{"formula": "orthorhombic GeTiO4", "sg": "Cmmm", "xc": "TASK", "calculated E_g^dir [eV]": 2.132}
{"formula": "tetragonal Na2RbPS4", "sg": "I-42m", "xc": "SG4", "calculated E_g^dir [eV]": 2.654}
{"formula": "monoclinic InGa2AlSb2As2", "sg": "Cm", "case": "uniaxial strain ε = -2% along [001]", "xc": "HSE06", "calculated E_g^dir [eV]": 0.883, "energy relative to the unstrained structure [meV atom⁻¹]": 3.220, "stress along the uniaxial loading direction (positive for tension) [GPa]": -1.880}
{"formula": "tetragonal Cu2Bi2O2SSe", "sg": "P4mm", "case": "+2.4% uniaxial deformation along [001], cell otherwise fixed", "xc": "mTASK", "calculated E_g^dir [eV]": 1.202, "expt.": "unstrained BiCuOS0.5Se0.5 (alloy, P4/nmm): band gap 0.89 eV (infrared diffuse reflectance)"}
{"formula": "tetragonal GaAl2N3", "sg": "I-4m2", "case": "uniaxial strain ε = -1.5% along [001]", "xc": "HSE06", "calculated E_g^dir [eV]": 4.648, "expt.": "GaAl2N3 (alloy, P63mc): band gap 4.87 eV (film, optical transmittance and reflectance)"}
{"formula": "ZrTi2Pd3Si3", "sg": "P3m1", "xc": "WC", "calculated E_g^dir [eV]": 1.213}
{"formula": "rhombohedral MgHgZn2S4", "sg": "R3m", "case": "(0001) biaxial strain, ε = +1.2%", "xc": "TASK", "calculated E_g^dir [eV]": 2.124}
{"formula": "orthorhombic NaAgSe", "sg": "Cmme", "xc": "HSE06", "calculated E_g^dir [eV]": 3.370}